Calculated properties

Ag1 Br1 Cl3 Na3 in Pm-3m, no. 221 by AM05 -> mean atomic volume 23.0 Å³ per atom
Co3 Cr1 Ni1 in Cm, no. 8 by DFT-PBEsol (remark: doubtful) -> mean atomic volume 10.4 Å³ per atom
Ti4BN3 in Pm-3m, on the lattice of Hf4BN3 by DFT-HSE06 -> average DOS within approximately ±0.2 eV of the Fermi level 0.283 states/eV per atom
MnP-type nickel monosilicide in Pnma, no. 62 by LAK -> mean atomic volume 12.2 Å³ per atom; vs experiment: volume = 12.10 Å³/atom (diffraction)
Ag1 Br2 Rb1 in R-3m, no. 166 by HSE12s -> computed energy gap 3.76 eV
Al6 Cu2 Pt1 Rh3 in I4mm, no. 107 by DFT-r2SCAN -> mean atomic volume 13.3 Å³ per atom
O6 Pt1 Sr1 Te1 in P312, no. 149 by vdW-DF3-opt1 -> orientationally averaged effective hole mass (harmonic average) 2.428 m₀
Fe1 Lu1 O6 Sr2 in Fm-3m, no. 225 by MACE-MPA-0 (machine-learned potential) (remark: not the ground state) -> G_Hill 62.71 GPa, isotropic Young's modulus in the Voigt–Reuss–Hill (VRH) scheme 160.4 GPa, C11 215.7 GPa, C12 73.67 GPa, C44 57.70 GPa, polycrystalline Poisson's ratio ν (Hill average) 0.279